Calculated properties

Hf2Ag2ZnF14 (C2/m, #12) / mBJ / theoretical minimum vertical band gap 0.973 eV
ScSiNO2 (Imma), on the lattice of LuSiNO2 / PBE0 / theoretical minimum vertical band gap 3.458 eV
HfPdNi2Si4 (Pm) / PET-OMat-S (machine-learned potential) / lowest zone-centre optic mode frequency (negative when imaginary) 68.75 cm^-1
TiNb2AlC3 (R3m, #160) / r2SCAN meta-GGA / mean atomic volume 11.9 Å3/atom
Sr2ZrTaO6 (I4/m, #87) / SevenNet-0 (machine-learned potential) / formation enthalpy -3.07 eV/atom
La2Ni4CuSi3 (P-4m2, #115) / SevenNet-0 (machine-learned potential) / mean atomic volume 16.2 Å3/atom
Ti2MoS4Se2 (P3m1, #156) / rev-vdW-DF2 / mean atomic volume 20.0 Å3/atom
tetragonal scheelite LuNbO4 / HSE06 hybrid DFT / formation enthalpy -3.26 eV/atom
CH4N2Se (P-421m) / r2SCAN+D3(BJ) / theoretical Eg 3.67 eV
ZrPtSe3Te (Cm, #8), at 0.5 GPa / r2SCAN+D3(BJ) / DOS near EF (about ±0.2 eV) 0.202 states/eV per atom
CaI2 (Pnma, #62) / DFT (PBEsol) / harmonic mean of the directional hole effective masses 0.809 m_0 / GH 6.22 GPa / Young's modulus (Voigt–Reuss–Hill average) 15.96 GPa / polycrystalline Poisson's ratio ν (Hill average) 0.283 / polycrystalline longitudinal elastic wave velocity vl 2.254 km/s
CdSO4 (C2/c, #15) / WC (remark: doubtful: it includes the strain energy of another functional's geometry) / formation enthalpy -1.35 eV/atom [experiment: CdSO4 (Pmn21): formation enthalpy -926.17 kJ/mol (298 K)]
CsCdZn3As3 (Pmm2, #25) / PBEsol+D3 / formation enthalpy -0.24 eV/atom
C7H7NO3S (P-1, #2) / rVV10 / formation enthalpy -0.21 eV/atom
AgCd2GaSe4 (Cm, #8), -1% biaxial strain in the (010) plane / r2SCANh / theoretical minimum vertical band gap 0.660 eV [experiment: unstrained AgCd2GaSe4 (Pmn21): band gap 1.7 eV (293 K, optical absorption edge)]
WPd3Cu2 (P4/mmm, #123) / r2SCAN+SOC / mean atomic volume 13.8 Å3/atom
Mg2HgZnS4 (Cm, #8) / DFT (PBEsol) / electron effective mass 0.15 m_0
PdNi7Si8 (Cm, #8), +2% biaxial strain in the (010) plane, other dimensions held / DFT (PBEsol) / DOS near EF (about ±0.4 eV) 0.302 states/eV per atom / E_strain 11.02 meV atom⁻¹ / mean biaxial stress (tension positive) 6.912 GPa
ordered Sn0.75Si0.25O2 (I-42m, #121), on the lattice of Zr3SiO8 / AM05 (remark: doubtful) / harmonic mean of the directional hole effective masses 2.409 m_0
BiNbO4 (C2/c, #15) / LAK (remark: doubtful: this method may have relaxed the cell to another structure than the given one) / threshold energy for strong absorption (10 per micrometer) 3.738 eV / reflectivity at 589 nm 17.95 % / RI at 589 nm 2.470 / RI at 193 nm 2.489 / imaginary refractive index (193 nm) 1.452
RhAgIr6 (P4/mmm, #123) / HSE06 hybrid DFT / formation enthalpy 0.27 eV/atom
TaNbO (P4mm, #99) / HSE06+D3(BJ) / mean atomic volume 12.8 Å3/atom
Mg2Sc2O5 (P63/mmc, #194) / WC / theoretical Eg 2.87 eV
Ba2Cu2Te2Se (C2/m, #12) / r2SCAN meta-GGA / formation enthalpy -1.23 eV/atom